r2SCANh predicts that Cs2SiS3 (C2/m) has a net magnetization of 0.0 Bohr magnetons per atom.
DFT (r2SCAN) gives La3MnPO3Te (P4/nmm) a maximum magnetic moment on an individual atom of 3.76 μB, a magnetic polarization J of 0.00 T and a magnetic energy difference ΔE = E_other − EFM (lowest-energy other order) of -523 meV per magnetic atom.
DFT (r2SCAN) predicts that LuFeGa5 (P4/mmm) (no spin) has a calculated density of 8.35 g/cm3, a cohesive energy of 3.64 eV atom⁻¹ and a DOS at the Fermi level of 0.424 per eV per atom.
DFT-PBE predicts that Zr3Ni4Sb4 (I-42m) has a volume of 20 Å³/atom.
r2SCAN+U predicts that Lu2Mn7O10 (Cmc21) (remark: the magnetic order is undecided) has a net magnetization of 0.3 Bohr magnetons per atom.
HSE06, on r2SCAN+rVV10's cells gives Cs2OsO4Cl2 (R3m) a dE_g/dP (HSE06) of 125.9 meV per GPa.
DFT (r2SCAN) predicts that Pt4AgHg3 (I4/mmm) has an incompressibility of 168 GPa.
r2SCAN+rVV10 gives CaBi2HgO4 (P4/mmm) an incompressibility of 47 GPa.
rev-vdW-DF2 predicts that PbLuAuS3 (Cmc21) has a volume of 24 Å³/atom.
DFT (r2SCAN) predicts that CrSi2-type WAl2 (P6222) has a calculated density of 8.66 g/cm3, an energy relative to competing phases of 162 meV/atom, a cohesive energy of 5.07 eV atom⁻¹ and a DOS at the Fermi level of 0.73 per eV per atom.
When MnTe (NiAs type, P63/mmc) is measured, the smallest direct gap is 1.3 eV (approximate). hybrid DFT (HSE06) predicts that MnTe (P4/nmm) has a calculated minimum direct band gap of 2.41 eV.
Experiment gives K3Bi (P63/mmc) a volume of 45.17 Å³/atom (diffraction). DFT-PBE gives hexagonal K3Bi (P63/mmc) a volume of 47 Å³/atom.